Simulation summary

At the r2SCAN meta-GGA level, Sn₄SSeTe₂ (R3m) (lattice fixed to that of Pb₄SSeTe₂) (remark: without LO-TO splitting) shows a highest zone-center phonon of 183 cm-1.
At the DFT (PBEsol) level, BeZnTe2 (P-4m2) shows a lowest optical phonon at the zone centre (negative if imaginary) of 72.00 cm⁻¹, a mean lattice thermal conductivity at 300 K of 21.36 W/(m K), a lattice thermal conductivity across the c axis at 300 K of 22.44 W/(m K), a lattice thermal conductivity along the c axis at 300 K of 19.20 W/(m K) and a mean lattice thermal conductivity at 300 K with a single isotope of each element of 23.21 W/(m K).
According to PET-OMAD-S (machine-learned potential), BiAgPb (P6₃mc) (remark: without LO-TO splitting) has a highest zone-center phonon of 110 cm-1.
According to PBEsol+D3(BJ), Al₂GaP₂As (P3m1) (+2% [112̄0] uniaxial strain) has a volume of 21.0 Å³/atom.
At the DFT (PBEsol) level, Ni₂BaAs₂ (P3̄m1) shows a volume of 19.9 Å³/atom.
At the AM05 level, LaGe₂ (I4₁/amd) (lattice fixed to that of LaSi₂) shows a density of states within about 0.2 eV of the Fermi level of 0.429 states/eV per atom.
At the r2SCAN meta-GGA level, RuTaN (P4/nmm) shows a formation energy of -0.69 eV/atom.
At the HSE06 hybrid DFT level, GeSi6C (P3m1) (+1.5% biaxial strain in the (0001) plane, other dimensions held) shows a density of states within about 0.2 eV of the Fermi level of 0.030 states/eV per atom, an energy relative to the unstrained cell of 6.119 meV/atom and a mean in-plane stress, positive in tension of 3.547 GPa.
At the PET-MAD-S 1.6 (machine-learned potential) level, ZnSiAs₂ (R3m) (+2% (112̄0) biaxial strain, out-of-plane dimension fixed) shows an energy relative to the unstrained cell of 7.933 meV/atom and a mean in-plane stress, positive in tension of 2.772 GPa.
At the AFQMC level, ICl (Cmcm) shows a cohesive energy of 1.528 eV/atom.
At the r2SCAN+SOC level, Nb5Ir (Cmmm) shows a volume of 17.2 Å³/atom.
According to HSE06 hybrid DFT, B₃N₂P (I4̄m2) (at 20 GPa) has a computed smallest direct gap of 2.592 eV.
At the MACE-MPA-0 (machine-learned potential) level, AlGaHf (P4/nmm) shows an elastic constant C44 of 44.54 GPa, a Poisson's ratio (Hill average) of 0.263, a longitudinal speed of sound in a polycrystal of 4.699 km/s, a transverse speed of sound in a polycrystal of 2.663 km/s and an elastic Debye temperature of 340.0 K.
At the DFT (PBEsol) level, Mg₃CaO₂S₂ (C2) shows a formation energy of -2.08 eV/atom.
At the AM05 level, GaCs₂Cl₅ (I4mm) shows an electron effective mass of 0.72 m_e.
At the HSE06 hybrid DFT level, Bi₂Sr₂O₂Te₃ (C2/m) shows a computed smallest direct gap of 1.653 eV, a shear modulus (Hill average) of 13.18 GPa, a Young's modulus (Hill average) of 34.47 GPa, a Poisson's ratio (Hill average) of 0.307, a longitudinal speed of sound in a polycrystal of 2.698 km/s and a transverse speed of sound in a polycrystal of 1.423 km/s.
At the DFT (PBEsol) level, RhNiMg₄ (Cmmm) (under biaxial strain of -2% in the (010) plane) shows a lowest optical phonon at the zone centre (negative if imaginary) of 129.2 cm⁻¹.
When unstrained ZnSe (P63mc) is measured, the volume is 22.39 Å³/atom (diffraction). At the r2SCAN meta-GGA level, wurtzite ZnSe (P63mc) (-3% biaxial strain in the (10-10) plane) shows a volume of 22.0 Å³/atom.
Measurements on BP (F-43m) find a thermal conductivity of 350 W/(m K) (300 K). According to DFT (PBEsol), zinc-blende BP (F4̄3m) has a mean lattice thermal conductivity at 300 K of 501.6 W/(m K) and a mean lattice thermal conductivity at 300 K with a single isotope of each element of 562.0 W/(m K).
According to DFT (PBEsol), PdTiGe (Pnma) has a formation energy of -0.78 eV/atom.
At the r2SCAN meta-GGA level, LuBaO₂Cl (P4mm) shows a formation energy of -3.26 eV/atom.
At the DFT (PBEsol) level, PtRhIrTi (Pmmm) shows a density of states within about 0.2 eV of the Fermi level of 0.482 states/eV per atom, a mean Fermi velocity of 5.369 10⁵ m/s, a shear modulus (Hill average) of 174.2 GPa, a Young's modulus (Hill average) of 435.0 GPa, a Poisson's ratio (Hill average) of 0.248 and a longitudinal speed of sound in a polycrystal of 5.738 km/s.
At the PET-OMat-S (machine-learned potential) level, Al₃GaIn₄Sb₈ (P4̄m2) shows a shear modulus (Hill average) of 22.07 GPa, a Young's modulus (Hill average) of 56.34 GPa, an elastic constant C11 of 76.07 GPa, an elastic constant C12 of 18.31 GPa, an elastic constant C13 of 32.25 GPa and an elastic constant C33 of 59.87 GPa.
At the DFT (PBEsol) level, Ni₂ZrSi₂ (I4/mmm) (remark: without LO-TO splitting) shows a highest zone-center phonon of 501 cm-1.
At the r2SCAN meta-GGA level, Mg₃PBr₃ (Pm) (lattice fixed to that of Mg₃PCl₃) (remark: without LO-TO splitting) shows a highest zone-center phonon of 465 cm-1.
According to r2SCAN+SOC, PtSbTe (Pmn2₁) has a density of states within about 0.2 eV of the Fermi level of 0.522 states/eV per atom.
According to HISS, CoZnP₂O₇ (P1) has a largest spin moment on one atom of 2.688 μB.
According to r2SCAN meta-GGA, GaInZrY (P4mm) (lattice fixed to that of ScZrInGa) has a density of states within about 0.2 eV of the Fermi level of 0.777 states/eV per atom, a Drude plasma energy (mean over directions) of 4.399 eV, a Drude plasma energy (in the basal plane) of 4.864 eV, a Drude plasma energy (along c) of 3.274 eV, a resistivity times mean free path, ρλ (mean over directions) of 12.52 10⁻¹⁶ Ω m² and a resistivity times mean free path, ρλ (in the basal plane) of 10.15 10⁻¹⁶ Ω m².
At the r2SCAN+D3(BJ)-ATM level, NbW2CN2 (Cm) shows a density of states within about 0.2 eV of the Fermi level of 0.301 states/eV per atom, a Drude plasma energy (mean over directions) of 4.619 eV and a resistivity times mean free path, ρλ (mean over directions) of 12.49 10⁻¹⁶ Ω m².
According to TASK, Pd₂Ti₂GeSi (R3m) (+2.4% (0001) biaxial strain, out-of-plane dimension fixed) has a computed smallest direct gap of 1.378 eV.
At the DFT (PBEsol) level, Hf3SiO8 (Immm) (remark: without LO-TO splitting) shows a highest zone-center phonon of 831 cm-1.
At the HSE06 hybrid DFT level, SnAg₂MgS₄ (P4̄2m) (under biaxial strain of -1% in the (001) plane) shows a lowest optical phonon at the zone centre (negative if imaginary) of 35.20 cm⁻¹.